First-principles data

Compound & Space group & Method & Remark & Result & observed \\
\hline
La$_{2}$Zr$_{2}$N$_{3}$ & C2/m & r2SCAN & - & bulk modulus 126 GPa & - \\
Ta$_{5}$Ru$_{3}$ & Cmmm & r2SCAN & - & magnetic moment 0.00 μB per atom & - \\
Fe5Co6Al & Immm & r2SCAN & - & spin polarisation of the current, negative for the minority spin 94 %; lowest plasma frequency of any direction 5.79 eV; highest plasma frequency of any direction 6.08 eV; resistivity times mean free path 13.7 10⁻¹⁶ Ω m²; resistivity times mean free path, along the best axis 13.0 10⁻¹⁶ Ω m²; resistivity times mean free path, along the worst axis 14.8 10⁻¹⁶ Ω m² & - \\
Ba$_{2}$Hf$_{7}$O$_{16}$ & R$\bar{3}$ & HSE06 & - & computed least direct gap 5.93 eV & - \\
ZnGeTeO$_{6}$ & P4$_{2}$nm & the study of doping limits (r2SCAN, against HSE06's band edges) & - & p-type doping limit above the valence-band top 1.68 eV; n-type doping limit below the conduction-band bottom -0.22 eV & - \\
Zr$_{2}$GaSb$_{3}$ & P$\bar{4}$m2 & r2SCAN+rVV10 & - & elongation of the equilibrium shape 1; flatness of the equilibrium shape 1.23; share of the equilibrium shape on its main form of face 25 %; mean surface energy of the equilibrium shape 1.24 J/m²; formation energy of a 5 nm particle -0.469 eV per atom; sphericity of the equilibrium shape 0.95 & - \\
Sc3Al2B2 & Cmmm & r2SCAN+rVV10 & - & density 3.33 g/cm³; energy above competing phases 22 meV/atom; cohesive energy 5.31 eV/atom; states at Fermi level 0.30 per eV per atom & - \\
Cu$_{2}$MgSiS$_{4}$ & I$\bar{4}$2m & r2SCAN+rVV10 & with most of the surface rearranged & elongation of the equilibrium shape 1; flatness of the equilibrium shape 1.31; share of the equilibrium shape on its main form of face 28 %; mean surface energy of the equilibrium shape 0.772 J/m²; formation energy of a 5 nm particle -0.734 eV per atom; sphericity of the equilibrium shape 0.95 & - \\
BaPtGe$_{3}$ & I4mm & r2SCAN & - & volume 21.7 Å³ per atom & volume 21.31 Å³/atom (293 K, diffraction) \\
MnPt$_{7}$Sb$_{2}$ & I4/mmm & r2SCAN & the magnetic order is undecided & largest atomic moment 4.14 μB; magnetisation 0.29 T; size of the spin polarisation at Fermi level 11 %; lead of parallel spins over the best other order -5 meV per magnetic atom & - \\
AlHf4N3 & P63/mmc & r2SCAN & - & magnetic moment 0.00 μB per atom & - \\
BaPd$_{6}$Ga$_{4}$ & P$\bar{6}$m2 & r2SCAN & - & density 9.27 g/cm³; energy above competing phases 20 meV/atom; cohesive energy 4.15 eV/atom; states at Fermi level 0.41 per eV per atom & - \\